First-principles data

## Ti<sub>2</sub>Nb<sub>2</sub>CN (P3m1)
MS2 results
density of states within about 0.2 eV of the Fermi level: 0.675 states/eV per atom

## zinc tungstate (ZnWO<sub>4</sub>) (C2)
WC results
remark: doubtful: it includes the strain energy of another functional's geometry
energy relative to the P2/c order: 152.7 meV/atom

## Nb<sub>3</sub>VS<sub>10</sub> (Pm)
TASK results
remark: doubtful
mean electron mass: 1.29 m_e

## SrCu<sub>2</sub>O<sub>2</sub> (I4<sub>1</sub>/amd), +2% biaxial strain in the (100) plane
hybrid DFT (HSE06) results
lattice constant c: 10.03 Å
density: 5.402 g/cm³
mean distance to the nearest neighbour: 1.983 Å
shortest distance from O to its first shell of neighbours: 1.849 Å
longest distance from O to its first shell of neighbours: 1.863 Å
strain normal to the (100) plane: -1.968 %
experimental value: unstrained SrCu2O2 (I41/amd): a = 5.469, c = 9.826 Å (powder), density 5.51 g/cm³ (single crystal, direct density measurement)

## Cu<sub>2</sub>Al<sub>3</sub> (P-3m1), +1.6% uniaxial strain along [1-100]
HSE12 results
density of states within about 0.2 eV of the Fermi level: 0.173 states/eV per atom

## Ca<sub>3</sub>TiN<sub>3</sub> (Cmcm)
DFT (PBEsol) results
lattice constant a: 8.776 Å
lattice constant b: 10.41 Å
lattice constant c: 4.943 Å
density: 3.092 g/cm³
mean distance to the nearest neighbour: 2.114 Å

## Ni3Li (Pmm2)
DFT (PBEsol) results
bulk modulus: 150 GPa

## MnCo5Ga4 (P4/mmm)
MACE-MPA-0 (machine-learned potential) results
volume: 11.9 Å³/atom

## MnPd2In (Fm-3m), +1% biaxial strain in the (001) plane
DFT (LDA) results
net moment: 1.02 μB/atom

## Mg<sub>4</sub>La<sub>2</sub>PtLi (Amm2)
DFT (r2SCAN) results
bulk modulus: 45 GPa

## Y5Sn3 (P63/mcm)
SevenNet-0 (machine-learned potential) results
volume: 28.8 Å³/atom
experimental value: volume 28.03 Å³/atom (diffraction)

## TiFeGa (I4mm), on the lattice of VFeGa
DFT (PBEsol) results
elastic constant C13: 212.9 GPa
elastic constant C33: 258.4 GPa
elastic constant C44: 83.22 GPa
Poisson's ratio (Hill average): 0.360
longitudinal speed of sound in a polycrystal: 6.479 km/s
transverse speed of sound in a polycrystal: 3.028 km/s